Calculated properties

With r²SCAN, we obtain for Zn₂Cr₄SeS₇ (R3m, no. 160) a formation energy from the elements of -1.04 eV per atom.

Calculations on AgF₂ (Pa-3, no. 205) with PBE yield a V/N of 14.0 Å3/atom. As measured, AgF2 (Pbca) has a volume of 13.59 Å³/atom (diffraction).

Calculations on Ba₃SrTi₂Re₂O₁₂ (P4/mmm, no. 123) with r²SCAN yield a density of 7.55 g cm⁻³, an E_compound − E_competing phases of 13 meV per atom, an E_coh of 6.20 eV per atom and an electronic density of states at the Fermi level N(EF) of 0.04 per eV per atom.

With r²SCAN, we obtain for Nb₄WSi₃ (I4/mcm, no. 140) a density of 8.50 g cm⁻³, an E_compound − E_competing phases of -9 meV per atom, an E_coh of 6.60 eV per atom and an electronic density of states at the Fermi level N(EF) of 0.64 per eV per atom.

Calculations on CsReF₆ (P-1, no. 2) with r2SCAN+rVV10 yield a spin polarisation of the current along its most favourable direction of 0.0 %, a maximum altermagnetic spin splitting of 0.00 eV and an average altermagnetic spin splitting of 0.000 eV.

Calculations on Sr₂ZnS₃ (Pnma, no. 62) with r²SCAN yield a density of 3.94 g cm⁻³, an E_compound − E_competing phases of 36 meV per atom and an E_coh of 4.25 eV per atom.

With r2SCAN+rVV10, we obtain for NdAu2In (Fm-3m) a formation energy from the elements of -0.76 eV per atom.

Calculations on Tl4Ti3F13 (P1) with r2SCAN+U yield a magnetic moment per atom of 0.15 Bohr magnetons per atom.

Calculations on BaFeAlO4 (P63) with r2SCAN+U yield a density of 4.29 g cm⁻³ and an E_compound − E_competing phases of 49 meV per atom.

Calculations on K2SiP2 (Ibam) with r²SCAN yield a shear modulus of elasticity of 14 GPa and a Young's modulus of 36 GPa.

Calculations on Mn₇Cl₁₂ (R-3m, no. 166) with r2SCAN+U+rVV10 (remark: the magnetic order is undecided) yield a largest local moment of 4.50 Bohr magnetons, a net magnetization of 0.41 T and a FM stabilisation energy against the most favourable competing order of -90 meV per magnetic atom.

With HSE06, we obtain for Cs₂Ni₂As₂O₃(AsO₄)₂ (P1, no. 1) a formation energy from the elements of -1.48 eV per atom.

With r2SCAN+U, we obtain for Ca₃Fe₃O₈ (P2/m, no. 10) a formation energy from the elements of -2.34 eV per atom.

With r2SCAN+U, we obtain for scheelite-type ErCrO₄ a shear modulus of elasticity of 66 GPa and a Young's modulus of 174 GPa.

With HSE06, we obtain for Pb₂BiSbO₆ (R3, no. 146) a calculated minimum direct band gap of 3.54 eV.

With r²SCAN, we obtain for the (010) surface of Ta6Nb4Os2Au3 (Cmmm) an E_surf of 2.48 J/m2.

Calculations on ErRh₂Si (R-3m, no. 166) with PBE yield a bulk modulus of 161 GPa.

Calculations on BaRe(PO₄)₂ (C2/m, no. 12) with r²SCAN yield a density of 5.06 g cm⁻³, an E_compound − E_competing phases of -2 meV per atom and an E_coh of 5.72 eV per atom.

With r²SCAN, we obtain for Ca₄AuHgCd₂ (P4/mmm, no. 123) a density of 6.18 g cm⁻³, an E_compound − E_competing phases of 14 meV per atom, an E_coh of 2.33 eV per atom and an electronic density of states at the Fermi level N(EF) of 0.59 per eV per atom.

Calculations on BaGe₇P₁₂ (R-3, no. 148) with r2SCAN+rVV10 yield a density of 3.93 g cm⁻³, an E_compound − E_competing phases of -32 meV per atom and an E_coh of 3.89 eV per atom.

Calculations on cubic K₃Bi with r²SCAN yield a calculated band gap of 0.73 eV.

Calculations on MnCl2 (Pnnm) with r2SCAN+U+rVV10 yield a V/N of 22.0 Å3/atom.

Calculations on Gd₂Pt₁₇ (R-3m, no. 166) with PBE yield a formation energy from the elements of -0.39 eV per atom.

With r2SCAN+rVV10, we obtain for CsMgAlSe₃ (Cmcm, no. 63) a V/N of 28.2 Å3/atom.